Formula; Symmetry; Case; Method; Remark; Result; observed
Cd2Zn4S3Se3; Pm; Cl substituting for Se (site 2 of 3), sublattice concentration 1/6; SOGGA11; -; "theoretical widest gap near the Fermi level 1.015 eV; theoretical gap between filled and empty levels 0.000 eV"; -
BiGaO3; Pmc21; neutral O monovacancy (site 1 of 3), 30 atoms/cell; HISS+SOC; -; "theoretical widest gap near the Fermi level 2.128 eV; theoretical gap between filled and empty levels 2.128 eV"; -
arsenic monosulfide; P212121; -; HSE06+D3(BJ); -; "theoretical widest gap near the Fermi level 2.288 eV; theoretical gap between filled and empty levels 2.288 eV"; AsS (α-realgar, P21/c): band gap 2.4 eV
LaCu3S3; R-3; -; HISS; -; "theoretical widest gap near the Fermi level 2.547 eV; theoretical gap between filled and empty levels 2.547 eV"; -
In5Ga3Se5S3; P3m1; Sb substituting for S (site 1 of 3), 1 in 9; optPBE-vdW; doubtful; theoretical widest gap near the Fermi level 0.281 eV; -
MgHgSi2As4; I-4; -; HSE06; -; "theoretical widest gap near the Fermi level 1.489 eV; theoretical gap between filled and empty levels 1.489 eV"; -
Bi2Si2O7; C2/m; -; HSE06; -; "theoretical widest gap near the Fermi level 3.486 eV; theoretical gap between filled and empty levels 3.486 eV"; -
monoclinic As2Se3; P21/c; -; r²SCAN+rVV10; -; "theoretical widest gap near the Fermi level 1.497 eV; theoretical gap between filled and empty levels 1.497 eV"; band gap 1.8 eV
YSc4In3N8; Pm; P substituting for N (site 5 of 8), sublattice concentration 1/16; r2SCAN; -; "theoretical widest gap near the Fermi level 1.219 eV; theoretical gap between filled and empty levels 1.219 eV"; -
cubic rubidium magnesium chloride; -; neutral native Mg interstitial, 40 atoms/cell; mTASK; -; "theoretical widest gap near the Fermi level 5.227 eV; theoretical gap between filled and empty levels 2.489 eV"; -
InAlPSb; P2221; As substituting for Sb, As doping level: 25%; GW (G0W0@r²SCAN); doubtful: differences from other cells or methods may come from unequal k-meshes, smearings or other settings; "theoretical widest gap near the Fermi level 0.898 eV; theoretical gap between filled and empty levels 0.898 eV"; -
ZnInAlTe4; I-4; Hf substituting for In, 1 in 5; HSE06; -; "theoretical widest gap near the Fermi level 1.559 eV; net spin moment of the cell 1 μB; largest spin moment on one atom 0.416 μB"; -
Sr3Fe3Si2SbO14; P321; Ni substituting for Fe, sublattice concentration 1/6; r²SCAN+rVV10; not the ground state; "theoretical widest gap near the Fermi level 0.962 eV; theoretical gap between filled and empty levels 0.962 eV"; -
ordered Cs1.5K0.5S; P-4m2; Bi substituting for S, sublattice concentration 1/8; r2SCAN; doubtful; theoretical widest gap near the Fermi level 0.827 eV; -
Cs2As3; Fmmm; Pb substituting for As (site 2 of 2), sublattice concentration 1/18; r2SCAN; doubtful; theoretical widest gap near the Fermi level 0.251 eV; -
monoclinic lead selenate; -; neutral O monovacancy (site 3 of 4), 24 atoms/cell; HSEsol; -; "theoretical widest gap near the Fermi level 4.330 eV; theoretical gap between filled and empty levels 4.330 eV"; undoped PbSeO4 (P21/c): band gap 4.3 eV (powder, diffuse reflectance)